Computed values

[HSE06] ordered AmAs0.75P0.25 in Pm-3m, cubic: theoretical band gap = 0.0 eV
[HSE06] SrMnZrN3 in P21/m, monoclinic, (110) surface plane, d_slab = 9.0 Å: theoretical band gap = 0.9 eV
[HSE06] InGaTe3 in P21/c, monoclinic, (001) surface plane, d_slab = 16.6 Å: theoretical band gap = 1.5 eV
[HSE06] KNaAuAsO4 in I-4, tetragonal: theoretical band gap = 1.9 eV
[HSE06] WPt2Ni, (100) surface slab, t_film ≈ 10 Å, surface ∥ parent {110}_tet, Co replacing the outermost Ni: theoretical band gap = 0.0 eV
[HSE06] TaNiP in Pnma, orthorhombic, (100) surface plane, d_slab = 12.1 Å: theoretical band gap = 0.0 eV
[HSE06] Mg2PdAl in P63/mmc, hexagonal, (0001) surface plane, d_slab = 4.3 Å: theoretical band gap = 0.0 eV
[PBEsol] Na4OBr2 in I4/mmm, tetragonal: theoretical band gap = 2.0 eV
[HSE06] Nb2Mn3Al in P63/mmc, hexagonal, (10-10) surface plane, d_slab = 4.2 Å: theoretical band gap = 0.0 eV
[PBEsol] Ti2Cr2N3 in Fmmm, orthorhombic: theoretical band gap = 0.0 eV
[HSEsol] Sr3Pt4Ge2 in C2/m, monoclinic: theoretical band gap = 0.0 eV
[optB86b-vdW] Ge2ZrF8 in C2/m: theoretical band gap = 4.3 eV
[HSE06] anticotunnite Mg2Si, (010) surface plane, d_slab = 6.3 Å: theoretical band gap = 0.0 eV [measured: bulk Mg2Si (Fm-3m): band gap = 0.8 eV (approximate value)]
[optB88-vdW] InSnAu4Sb2Bi4 in Pm, monoclinic: theoretical band gap = 0.0 eV
[r²SCAN] MoGe2 in P6222, (0001) surface, 9.0 Å film: theoretical band gap = 0.0 eV [measured: bulk MoGe2 (phase not stated): band gap = 0 eV (metallic, no gap)]
[PBEsol+DMFT] ScRuPtSn in I-4m2, tetragonal: theoretical band gap = 0.0 eV
[LDA] Y5TiN6 in C2/m, (010) surface, 5.0 Å film: theoretical band gap = 0.0 eV
[HSE06] SrAg2GaSi, (100) film, about 9 Å thick (on the ordered crystal's own axes), with Zn for the outermost Ag: theoretical band gap = 0.0 eV
[HSE06] LaS2 in Pnma: theoretical band gap = 1.3 eV
[PBEsol] ZnGa2S2TeSe in P1, triclinic: theoretical band gap = 1.4 eV
[r²SCAN] AuTe2Cl in Cm, (010) surface, 8.0 Å film: theoretical band gap = 0.3 eV
[HSE03] Mg2Pt5P2 in P4/mmm, tetragonal: theoretical band gap = 0.0 eV
[HSEsol] Ca2SnSe4 in Pbam, orthorhombic: theoretical band gap = 0.8 eV
[HSE06] CsRbPdSe2 in Imm2, orthorhombic, (010) surface plane, d_slab = 15.2 Å: theoretical band gap = 1.4 eV
[HSE06] Ti4VIr3 in I4/mmm, tetragonal, (100) surface plane, d_slab = 6.5 Å: theoretical band gap = 0.0 eV
[HSE12s] Ga-III in I4/mmm, (110) surface, 9.9 Å film: theoretical band gap = 0.0 eV [measured: bulk Ga (Cmce): band gap = 0 eV (a metal, no gap)]
[BEEF-vdW] InSbSnS in R3m, rhombohedral: theoretical band gap = 0.0 eV
[HSE06] Ag2SnTe3 in Cmc21, orthorhombic: theoretical band gap = 0.7 eV [measured: Ag2SnTe3 (phase not stated): band gap = 0.08 eV (electrical)]
[HISS] SrAgTeF in P4/nmm, tetragonal, (100) surface plane, d_slab = 8.6 Å: theoretical band gap = 1.8 eV
[r²SCAN] ordered Mg0.25Zn0.75O in C2/m, monoclinic: theoretical band gap = 1.9 eV [measured: Mg0.25Zn0.75O (alloy, wurtzite, P63mc): band gap = 3.8 eV (film, 300 K, optical absorption)]
[BLYP] Fe4RhPd4 in I4/mmm, tetragonal, (100) surface plane, d_slab = 7.9 Å: theoretical band gap = 0.0 eV
[MVS] IrNiRu2Cu2 in C2/m, monoclinic: theoretical band gap = 0.0 eV